First-principles data

K2AgSb [Cmcm] by DFT-PBEsol → static permittivity 12.2
PNO [P32] by DFT-PBEsol → static permittivity 7.5
KHCl2 [I4/mcm], on the lattice of KHBr2 by DFT-r2SCAN → static permittivity 21.3
SrZn2F6 [C2/m], -2.4% biaxial strain in the (001) plane by DFT-r2SCAN → static permittivity 7.5
CaTeF6 [C2/m] by DFT-r2SCAN → static permittivity 7.0
Cs6OPo2 [P-3m1] by DFT-r2SCAN → static permittivity 10.3
Mg2SnSe4 [I-42m] by DFT-r2SCAN → static permittivity 7.5
SrPbAlNbO6 [F-43m] by DFT-PBEsol → static permittivity 73.4
10H-SiC [P3m1], at 16 GPa by DFT-PBEsol → static permittivity 10.3 [experiment: SiC (phase not stated) at ambient pressure: static permittivity = 9.6 (table mostly at 300 K)]
zinc-blende BP [F-43m], +2% uniaxial strain along [110] by BLYP → static permittivity 8.9 [experiment: unstrained BP (zincblende, F-43m): static permittivity = 11 (300 K)]
Ca2LaTaO6 [R-3], +1.6% biaxial strain in the (0001) plane, other dimensions held by DFT-PBEsol → static permittivity 31.6 [experiment: unstrained Ca2LaTaO6 (P21/c): static permittivity = 23 (ceramic, at microwave frequency)]
Rb2CdF4 [I4/mmm] by r²SCAN+D3(BJ)-ATM → static permittivity 10.2
KGeTaO5 [C2/c] by DFT-r2SCAN → static permittivity 24.7
ordered NaIn0.5Ga0.5S2 [I-42m] by DFT-PBEsol → static permittivity 7.6
tetragonal SrMoO4, +4.5% biaxial strain in the (100) plane, other dimensions held by DFT-PBEsol → static permittivity 12.4 [experiment: unstrained SrMoO4 (I41/a): static permittivity = 9.49 (ceramic, microwave frequency)]
K2NaIrH6 [Fm-3m], +1.6% biaxial strain in the (110) plane by DFT-r2SCAN → static permittivity 8.5
K2MgH3F [Immm], at 4.5 GPa by r²SCAN+D4 → static permittivity 5.9
Ca2AgAlS4 [I-42m] by DFT-r2SCAN → static permittivity 7.1
ordered Sc0.5In0.25Al0.25N [P3m1] by DFT-r2SCAN → static permittivity 11.9
ordered YSc0.5In0.5N2 [Cmmm], at 2 GPa by DFT-PBEsol (remark: doubtful) → static permittivity 84.0
MgZn5GeO8 [Immm] by r²SCAN+D3(BJ)-ATM → static permittivity 14.8
Sc3InAl2N6 [P3m1] by DFT-PBEsol → static permittivity 40.0
antiperovskite Mg3NBi by DFT-PBEsol (remark: doubtful) → static permittivity 36.3
Sr2Ca4TeSe2S3 [C2] by DFT-PBEsol → static permittivity 13.2
CsPb2F5 [I4/mmm] by DFT-PBEsol → static permittivity 17.8
tetragonal scheelite BiVO4 [I41/a] by DFT-r2SCAN → static permittivity 74.5 [experiment: BiVO4 (C2/c): static permittivity = 68 (polycrystal, microwave measurement at 5 GHz)]
Mg4ZnCdS6 [C2/m], at 15 GPa by DFT-r2SCAN → static permittivity 13.2
wurtzite GaP, at 1.5 GPa by DFT-r2SCAN → static permittivity 11.0 [experiment: GaP (cubic, F-43m) at ambient pressure: static permittivity = 11.1]
ordered Cs0.5Rb0.5CdP [P4mm] by DFT-PBEsol (remark: doubtful) → static permittivity 16.6
InAl2N3 [P3m1], +1.5% biaxial strain in the (10-10) plane by DFT-PBEsol (remark: doubtful) → static permittivity 10.5
CsLiTeBrCl5 [P1] by DFT-r2SCAN → static permittivity 9.0
YMoN3 [Pmc21] by DFT-PBEsol → static permittivity 28.2